Simulation summary

We ran HSE on Mg$_{7}$Ge$_{2}$Bi$_{2}$ (Fd$\bar{3}$m) and found that its cell volume per atom is 25.6 Å³ per atom.
We ran HSE on β-zinc molybdate and found that its cell volume per atom is 11.0 Å³ per atom. When ZnMoO4 (P-1) is measured, the volume is 14.27 Å³/atom (diffraction).
When Tl$_{3}$InSb$_{2}$Te$_{2}$Se$_{4}$ (P2/m) is calculated with r²SCAN, the cell volume per atom is 31.8 Å³ per atom.
When A15 trivanadium silicide (Pm$\bar{3}$n) is calculated with r²SCAN, the cell volume per atom is 12.8 Å³ per atom. When it is measured, the volume is 13.30 Å³/atom (diffraction).
We ran r²SCAN on K$_{8}$Ba$_{4}$Y$_{4}$Se$_{11}$SI$_{3}$Br (Pm) and found that its cell volume per atom is 33.2 Å³ per atom.
We ran r2SCAN+rVV10 on HfTi$_{2}$B$_{6}$ (C2/m) and found that its cell volume per atom is 9.0 Å³ per atom.
When CuSiSe (P$\bar{3}$m1) is calculated with r2SCAN+rVV10, the cell volume per atom is 19.7 Å³ per atom.
When SrCdSeS (R3m) is calculated with HSE06+D3, the cell volume per atom is 23.9 Å³ per atom.
When GaGeSe (P-3m1) is calculated with r2SCAN+D4, the cell volume per atom is 24.1 Å³ per atom.
When Zn$_{5}$Ga (P$\bar{6}$2m) is calculated with GGA-PBEsol, the cell volume per atom is 14.8 Å³ per atom.
We ran r²SCAN on AgAuBe4 (Pmn21) (no spin) and found that its cell volume per atom is 11.3 Å³ per atom.
We ran r²SCAN on CaTi$_{3}$N$_{4}$ (P6$_{3}$/mmc) and found that its cell volume per atom is 10.4 Å³ per atom.
When Zr$_{3}$V$_{2}$Sn$_{3}$ (P6$_{3}$/mcm) is calculated with r²SCAN, the cell volume per atom is 20.4 Å³ per atom.
When LiSc$_{7}$B$_{8}$O$_{4}$ (P$\bar{3}$m1) is calculated with r²SCAN, the cell volume per atom is 10.3 Å³ per atom.
When Sc$_{4}$O$_{3}$ (Pm$\bar{3}$m) is calculated with r²SCAN, the cell volume per atom is 12.7 Å³ per atom.
When LiBe$_{2}$AlS$_{4}$ (Pc) is calculated with r²SCAN, the cell volume per atom is 16.8 Å³ per atom.
We ran r²SCAN on Ga$_{4}$As$_{3}$P (P$\bar{4}$3m) and found that its cell volume per atom is 22.1 Å³ per atom.
When KIn$_{3}$Se$_{3}$ (Pnnm) is calculated with r2SCAN+rVV10, the cell volume per atom is 28.0 Å³ per atom.
When Mg$_{2}$TiB$_{6}$ (Pbam) is calculated with r²SCAN, the cell volume per atom is 9.7 Å³ per atom.
When ScAlO3 (C2/m) is calculated with r2SCAN+rVV10, the cell volume per atom is 11.2 Å³ per atom. When ScAlO3 (Pnma) is measured, the volume is 9.30 Å³/atom (293 K, diffraction).
We ran r²SCAN on Tm15H4O15F11 (P3m1) and found that its cell volume per atom is 12.2 Å³ per atom.
We ran r²SCAN on LuHf$_{3}$Be$_{4}$Ge$_{3}$Si (P$\bar{6}$m2) and found that its cell volume per atom is 14.9 Å³ per atom.
We ran r2SCAN+U on V$_{4}$W$_{5}$O$_{25}$ (I$\bar{4}$) and found that its cell volume per atom is 12.5 Å³ per atom.
When CuRhO2 (P63/mmc) is calculated with r²SCAN, the cell volume per atom is 11.7 Å³ per atom. In experiments on CuRhO2 (R-3m), the volume is 11.71 Å³/atom (diffraction).